Q: What does DFT (r2SCAN) give for IrCuBe2 (space group Fm-3m)?
A: The density is 11.14 g/cm³, the energy above competing phases is 46 meV/atom, the cohesive energy is 5.07 eV/atom and the states at Fermi level is 0.28 per eV per atom.

Task: estimate the DFT (r2SCAN) result for Ta5Mo4Fe (space group R-3m).
Answer: largest atomic moment 1.41 μB, magnetisation 0.00 T, size of the spin polarisation at Fermi level 0.00 % and lead of parallel spins over the best other order -20 meV per magnetic atom

Q: What does DFT (r2SCAN) give for scandium molybdate (space group Pbcn)?
A: The formation energy is -2.67 eV per atom.

Q: What does DD-RSH-CAM give for orthorhombic germanium monosulfide?
A: The calculated band gap by DD-RSH-CAM is 1.65 eV.
In the lab, it shows a band gap of 1.8 eV (300 K).

Q: What does G₀W₀@r2SCAN (with r2SCAN's spin-orbit coupling added) give for Bi14WO24 (space group P1)?
A: The calculated least direct gap by G0W0 with spin-orbit coupling is 3.85 eV and the calculated excess of the least direct gap over the band gap by G0W0 with spin-orbit coupling is 0.04 eV.

Q: What does DFT (r2SCAN) give for Co3Be5 (space group Cmmm)?
A: The magnetic moment is 0.00 μB per atom.

Q: What does r2SCAN+rVV10 give for the (10-12) surface of La2EuO3 (space group P-3m1)?
A: The surface energy is 1.00 J/m².

Task: estimate the r2SCAN, against HSE06's band edges result for Ge-site B in GeSiO4 (space group P3_121).
Answer: defect's acceptor level, above the valence-band top 2.78 eV and defect's deepest level, from the nearer band edge 2.78 eV

Q: What does HSEsol give for CrVO4-type indium phosphate?
A: The volume is 11.9 Å³ per atom.
When it is measured, the volume is 11.75 Å³/atom (diffraction).

Task: estimate the DFT (r2SCAN) result for Sc3Bi2Te (space group I4/mmm).
Answer: formation energy -1.00 eV per atom

Q: What does r2SCAN+rVV10 give for Sr2SiS4 (space group P2_1/m)?
A: The shear modulus is 21 GPa and the Young's modulus is 54 GPa.

Task: estimate the DFT (r2SCAN) result for Rh4GaSi3 (space group R3).
Answer: magnetic moment 0.00 μB per atom

Task: estimate the DFT (r2SCAN) result for Hf2Mn3Ir(11-20) (space group P6_3/mmc).
Answer: surface energy 2.17 J/m²

Task: estimate the r2SCAN+rVV10 result for the (0001) surface of rhombohedral Bi2Se3 (space group R-3m).
Answer: ionization energy 5.89 eV

Task: estimate the r2SCAN+rVV10 result for eta-Zr4Cu2O(111).
Answer: surface energy 2.15 J/m²

Q: What does r2SCAN+U give for Ba7SrCu24O32 (space group Fmmm)?
A: The magnetic moment is 0.00 μB per atom.

Q: What does DFT (r2SCAN) give for Ti2ZnSi4 (space group Cmcm)?
A: The shear modulus is 103 GPa and the Young's modulus is 244 GPa.

Task: estimate the hybrid DFT (HSE06) result for orthorhombic beryllium silicon nitride (space group Pna2_1).
Answer: calculated band gap 6.51 eV

Q: What does RPBE give for IrIn3 (space group P4_2/mnm) (remark: on (111))?
A: The double layer's capacitance in RPBE is 18.6 μF/cm² and the potential of zero charge in RPBE is -0.78 V.

Q: What does hybrid DFT (HSE06) give for Ca3Nb2O8 (space group I4_1/a)?
A: The magnetic moment is 0.00 μB per atom.

Task: estimate the DFT (r2SCAN) result for UAu2 (space group P6/mmm).
Answer: energy of the cheapest swap of two unlike atoms 3.11 eV

Task: estimate the r2SCAN+rVV10 result for La5GaSn2 (space group I4/mcm).
Answer: density 6.50 g/cm³, energy above competing phases 0 meV/atom, cohesive energy 4.62 eV/atom and states at Fermi level 0.83 per eV per atom

Q: What does DFT (r2SCAN) give for Cd31VSe32 (space group C2/m)?
A: The largest atomic moment is 2.40 μB, the magnetisation is 0.00 T, the size of the spin polarisation at Fermi level is 0.00 % and the lead of parallel spins over the best other order is -4 meV per magnetic atom.

Task: estimate the hybrid DFT (HSE06) result for In16BAs15 (space group I-43m).
Answer: calculated band gap 0.00 eV

Q: What does r2SCAN, averaged at 300 K, over all directions give for KLaSiS4 (space group P2_1)?
A: The mean hole mass is 1.04 mₑ.

Task: estimate the DFT (r2SCAN) result for K2AsH(111) (space group Cmcm).
Answer: ionization energy 2.76 eV

Q: What does r2SCAN+rVV10 give for Cu2MgSiS4(001) (space group I-42m)?
A: The ionization energy is 5.13 eV.

Q: What does the study of a defect in HSE06 (with r2SCAN's lattice and size correction) give for O-site F in C-type dysprosium oxide (remark: 4f levels left out)?
A: The defect's deepest level by HSE06, from the nearer band edge is 0.45 eV and the dopant donor level below the conduction-band bottom, by HSE06 is 0.45 eV.

Task: estimate the DFT (r2SCAN) result for BeGeN2 (space group I-42d).
Answer: magnetic moment 0.00 μB per atom

Q: What does DFT (r2SCAN) give for A-site-ordered perovskite SrCu3Fe4O12(100)?
A: The surface energy is 1.21 J/m².

Q: What does r2SCAN+rVV10 give for AuMo7Se16 (space group P1)?
A: The density is 6.96 g/cm³, the energy above competing phases is 132 meV/atom and the cohesive energy is 4.25 eV/atom.

Task: estimate the r2SCAN, harmonic result for HfTaN2 (space group P4/mmm).
Answer: lowest optical phonon at Γ (negative if imaginary) by r2SCAN -56 cm⁻¹, highest phonon at Γ without the LO shift by r2SCAN 516 cm⁻¹, lowest phonon among the waves that double the cell (negative if imaginary) by r2SCAN -139 cm⁻¹, most imaginary phonon (negative, or 0 if there is none) by r2SCAN -139 cm⁻¹ and top of the phonon spectrum by r2SCAN 599 cm⁻¹